DFT results

r2SCAN+rVV10 predicts that CsVOF₃ (P4bm) has a volume of 15.8 Å³ per atom. In experiments on CsVOF3 (Pbam), the volume is 17.16 Å³/atom (150 K, diffraction).
r2SCAN+rVV10 gives SrCa₂Mn₆P₆ (R-3) a volume of 19.8 Å³ per atom.
r²SCAN predicts that ScInO₃ (R-3) has a volume of 12.2 Å³ per atom.
r2SCAN+D4 gives P₄S₁₆ (P-1) a volume of 26.6 Å³ per atom.
r²SCAN gives BaMnRuH₆ (Fdd2) a volume of 12.0 Å³ per atom.
PBE predicts that Be(HCO₂)₂ (I-42d) has a volume of 23.9 Å³ per atom.
HSEsol predicts that CsAgCl₂ (P4/nmm) has a volume of 30.5 Å³ per atom. Experimentally, CsAgCl2 (Cmcm) has a volume of 29.84 Å³/atom (diffraction).
r²SCAN predicts that V₃S₄ (trivanadium tetrasulfide) (P6₃/m) has a volume of 18.4 Å³ per atom. Measurements on it find a volume of 16.89 Å³/atom (100 K, diffraction).
r²SCAN gives WPdP₈ (P-31c) a volume of 15.4 Å³ per atom.
r²SCAN gives CuF₆ (R-3) a volume of 12.3 Å³ per atom.
r²SCAN gives Eu₂C₆HS (P3m1) a volume of 13.0 Å³ per atom.
r²SCAN gives RbAlMo₂O₈ (rubidium aluminum molybdate) (P-3m1) a volume of 16.7 Å³ per atom.
r²SCAN predicts that Ag2V2O7 (C2/m) has a volume of 14.7 Å³ per atom.
r²SCAN predicts that CaLa₄Sb₄Te (I4/mmm) has a volume of 34.9 Å³ per atom.
r2SCAN+U predicts that FeO (I4/m) has a volume of 20.6 Å³ per atom. When FeO (R-3m) is measured, the volume is 10.07 Å³/atom (8 K, diffraction).
r²SCAN predicts that LiGaO₂ (lithium gallate) (Cmc2₁) (no spin) has a volume of 9.0 Å³ per atom. As measured, LiGaO2 (Pna21) has a volume of 10.75 Å³/atom (diffraction).
PBE gives MnTiF₆ (manganese hexafluorotitanate) (R-3) a volume of 15.8 Å³ per atom.
PBE predicts that cubic silver oxide (Pn-3m) has a volume of 18.6 Å³ per atom. In experiments on it, the volume is 17.98 Å³/atom (diffraction).
r2SCAN+rVV10 predicts that ordered Rb₀.₅K₀.₅GeCl₃ (P2₁) has a volume of 27.8 Å³ per atom.
r²SCAN gives MgMn₂Co₆Ge₄ (P6/mmm) a volume of 13.4 Å³ per atom.
PBE+U predicts that Sr₂FeIrO₆ (C2/m) has a volume of 13.1 Å³ per atom.
r²SCAN gives NpGa₄ (Imma) a volume of 18.9 Å³ per atom.
r²SCAN predicts that Y₃Ni₃Bi₂Sb (P3m1) has a volume of 21.9 Å³ per atom.
r²SCAN predicts that BaCoS2 (Pmmn) has a volume of 22.9 Å³ per atom. Measurements on BaCoS2 (Cmme) find a volume of 23.35 Å³/atom (295 K, diffraction).